Calculated properties

At the r2SCAN level, Sn$_2$GeSiO$_8$ in Pmmm shows a mean atomic volume of 10 Å³ per atom. At the LDA level, Ni4GeSi3 in Pm (-0.75% uniaxial strain along [001]) shows a mean atomic volume of 12 Å³ per atom. According to r2SCAN+D3(BJ), VOCl$_3$ in P4$_2$/mnm (under 1.5 GPa) has a mean atomic volume of 19 Å³ per atom. At the LDA level, BAl$_3$N$_4$ in P$\bar{4}$3m shows a mean atomic volume of 9 Å³ per atom. At the rigid-ion Morse (force field) level, Sr3TiO5 in I4/mcm shows a mean atomic volume of 16 Å³ per atom. According to SevenNet-l3i5 (machine-learned potential), Ni9Sn2Sb in I4/mmm (+1.5% uniaxial strain along [100]) has a mean atomic volume of 13 Å³ per atom. At the PBE level, SnZr$_2$SrBa$_2$O$_9$ in P3m1 (under 4 GPa) shows a mean atomic volume of 14 Å³ per atom. At the SevenNet-l3i5 (machine-learned potential) level, YSi$_2$TaO$_8$ in I$\bar{4}$m2 shows a mean atomic volume of 11 Å³ per atom. According to MACE-MPA-0+D3(BJ) (machine-learned potential), CdZnTe$_2$ in P$\bar{4}$m2 (under 4.5 GPa) has a mean atomic volume of 29 Å³ per atom. According to PBE, TaCrCN in R3m has a mean atomic volume of 10 Å³ per atom. At the r2SCAN level, Ta$_2$InLuO$_8$ in P2 (+1.5% biaxial strain parallel to (001)) shows a mean atomic volume of 12 Å³ per atom. According to PET-MAD-S 1.6 (machine-learned potential), CdPbSeTe in R3m has a mean atomic volume of 29 Å³ per atom. At the CHGNet 0.3.0 (machine-learned potential) level, double perovskite NbScBa$_2$O$_6$ shows a mean atomic volume of 14 Å³ per atom. At the PET-OMat-S (machine-learned potential) level, Nb$_2$GeSn in P3m1 shows a mean atomic volume of 21 Å³ per atom. According to AM05, tetragonal lead(II) titanate (uniaxial strain ∥ [110]: +2.4%) has a mean atomic volume of 13 Å³ per atom. In experiments on unstrained PbTiO3 (P4mm), the volume is 12.68 Å³/atom (298 K, diffraction). According to optB88-vdW, perovskite potassium trifluoronickelate in Pm$\bar{3}$m (remark: doubtful) has a mean atomic volume of 13 Å³ per atom.